Simulation summary

Within MACE-MPA-0 (machine-learned potential), Cd<sub>2</sub>Mg<sub>3</sub>ZnO<sub>6</sub> (space group P1) is found to have a volume of 13.7 Å³ per atom.

Sr<sub>5</sub>Mg<sub>3</sub>Ge<sub>4</sub> (space group P-43m) was studied in DFT (r2SCAN), where its volume equals 31.1 Å³ per atom.

SrCO<sub>3</sub> (space group R3m) (+2% uniaxial strain along [1-100]) was studied in PBEsol+D3(BJ), where its volume equals 12.1 Å³ per atom. Measurements on unstrained SrCO3 (Pnma) find a volume of 12.84 Å³/atom (diffraction).

Within DFT (r2SCAN), TiSiC<sub>2</sub> (space group R3m) (+0.5% uniaxial strain along [0001]) is found to have a volume of 11.8 Å³ per atom.

Within SevenNet-l3i5 (machine-learned potential), CaHOBr (space group P6<sub>3</sub>mc) is found to have a volume of 17.9 Å³ per atom.

HgAl<sub>2</sub>PbBr<sub>4</sub> (space group C2/m) was studied in PET-OMat-S (machine-learned potential), where its volume equals 34.5 Å³ per atom.

Within DFT (PBEsol), Hf<sub>3</sub>AlN<sub>2</sub> (space group Immm) is found to have a volume of 14.5 Å³ per atom.

Within r2SCAN+SOC, VMoP<sub>2</sub> (space group Pmc2<sub>1</sub>) is found to have a volume of 14.0 Å³ per atom.

Within GFN1-xTB (tight binding), Al2Ga2P3As (space group Fmm2) is found to have a volume of 22.0 Å³ per atom.

Rb<sub>2</sub>LaBiS<sub>4</sub> (space group P2/m) was studied in DFT (r2SCAN), where its volume equals 29.9 Å³ per atom.

SiGe9 (space group I-4m2) (+1.6% uniaxial strain along [110]) was studied in DFT (r2SCAN), where its volume equals 22.7 Å³ per atom.

Within hybrid DFT (HSE06), BaMn<sub>2</sub>Bi<sub>2</sub> (space group I4/mmm) is found to have a volume of 30.7 Å³ per atom.